{"formula": "cubic SrTiO3", "sg": "Pm-3m", "xc": "PW91", "volume [A^3/atom]": 12.2, "observed": "volume = 11.91 Å³/atom (diffraction)"}
{"formula": "hexagonal close-packed Ru", "case": "(0001) slab, thickness t = 8.6 Å", "xc": "r2SCAN", "surface formation energy [J/m²]": 2.82}
{"formula": "FeCu", "sg": "P4/mmm", "case": "(110) surface, 8.7 Å film", "xc": "RPBE", "calculated VBM–CBM gap [eV]": 0.00}
{"formula": "orthorhombic CaH2", "case": "(010) slab, thickness t = 7.1 Å", "xc": "r2SCAN", "z_max − z_min of the slab's atomic positions [Å]": 6.024, "separation of the closest pair of atoms [Å]": 2.142}
{"formula": "C54 TiSi2", "case": "(001) slab, thickness t = 6.4 Å", "xc": "LDA", "WF [eV]": 4.03, "observed": "TiSi2 (Fddd): work function = 4.1 eV"}
{"formula": "ZrTiSi2", "sg": "P21/m", "xc": "LDA", "formation energy from the elements [eV per atom]": -0.91}
{"formula": "2H-Au", "case": "(0001) slab, thickness t = 7.3 Å", "xc": "LDA", "WF [eV]": 5.55, "observed": "Au (Fm-3m): work function = 5.3 eV (approximate)"}
{"formula": "delafossite AgInO2", "sg": "R-3m", "xc": "r2SCAN+rVV10", "volume [A^3/atom]": 14.6, "observed": "volume = 14.63 Å³/atom (diffraction)"}
{"formula": "Mg2ZnO3", "sg": "C2/m", "xc": "PET-OMAD-S (machine-learned potential)", "volume [A^3/atom]": 9.5}
{"formula": "Ge5Si", "sg": "R3", "case": "arsenic-for-silicon substitution (site 2 of 2), 1 out of 4", "xc": "PBE", "lattice parameter a [Å]": 7.034, "lattice constant c [Å]": 19.86, "mean distance between the dopant and its 4 nearest neighbours [Å]": 2.552, "ΔV_atom/V_atom [%]": 1.591}
{"formula": "ScMo2Ga4", "sg": "I4/mmm", "case": "(101) slab, thickness t = 4.1 Å", "xc": "PBE", "electronic DOS in a window of about ±0.2 eV centered on the Fermi energy [states/eV per atom]": 0.671}
{"formula": "MnSe", "sg": "Fm-3m", "case": "(001) surface, 12.8 Å film", "xc": "r2SCAN", "remark": "doubtful: it includes the strain energy of another functional's geometry", "surface formation energy [J/m²]": 0.17}
{"formula": "Sn2SSe2Te", "sg": "Pm", "case": "free-standing 2D crystal, number of layers: 1", "xc": "r2SCAN+rVV10", "remark": "doubtful: it includes the strain energy of another functional's geometry", "formation energy from the elements [eV per atom]": -0.32}
{"formula": "Mg2Pr", "sg": "I4_1/amd", "xc": "PBE", "volume [A^3/atom]": 27.7, "observed": "Mg2Pr (Fd-3m): volume = 27.33 Å³/atom (diffraction)"}
{"formula": "CdZn2O3", "sg": "Imm2", "case": "(010) surface, 5.0 Å film", "xc": "PBEsol", "surface formation energy [J/m²]": 0.99}
{"formula": "ScP", "sg": "P6_3/mmc", "case": "(11-20) slab, thickness t = 9.2 Å", "xc": "PBE", "WF [eV]": 3.89}
{"formula": "NbWAl10", "sg": "P312", "case": "neutral Al vacancy (site 3 of 5), 36-atom cell, from the pure elements", "xc": "SCAN", "remark": "doubtful: it includes the strain energy of another functional's geometry", "energy of formation [eV]": 2.29}
{"formula": "TiMoC", "sg": "P3m1", "case": "(11-20) surface, 6.0 Å film", "xc": "LDA", "remark": "doubtful: it includes the strain energy of another functional's geometry", "surface formation energy [J/m²]": 3.45}
{"formula": "BAs", "sg": "P6_3/mmc", "case": "free-standing 2D crystal, layer count 4", "xc": "rev-vdW-DF2", "remark": "doubtful", "cleavage energy [J/m²]": 0.31}
{"formula": "ordered KBr0.75Cl0.25", "sg": "Pm-3m", "xc": "revPBE+D3(BJ)", "remark": "doubtful: it includes the strain energy of another functional's geometry", "mixing enthalpy with respect to Fm-3m KCl and Fm-3m KBr [meV per atom]": 7.208}
{"formula": "Y2STe2", "sg": "Amm2", "xc": "LDA", "lattice parameter a [Å]": 9.612, "b [Å]": 4.384, "lattice constant c [Å]": 7.584, "crystal density [g/cc]": 4.833, "avg. NN distance r_NN [Å]": 2.843, "avg. distance from S to its 3 NNs [Å]": 2.529}
{"formula": "Ge3N4", "sg": "I-43d", "xc": "HSE06@PBE", "calculated maximum gap around the Fermi energy [eV]": 2.974, "calculated HOMO-LUMO gap [eV]": 2.974}
{"formula": "K3TaNb2O9", "sg": "Amm2", "case": "neutral hydrogen interstitial, cell size N_atoms = 30", "xc": "PBEsol", "remark": "doubtful", "total spin moment m_s of the cell [μ_B]": 0.118, "maximum local spin moment [μ_B]": 0.021}
{"formula": "MgAg", "sg": "P4/mmm", "case": "platinum-for-silver substitution, +1.5% biaxial strain in the (001) plane, 1/16 doping", "xc": "optB88-vdW", "electronic DOS in a window of about ±0.4 eV centered on the Fermi energy [states/eV per atom]": 0.303}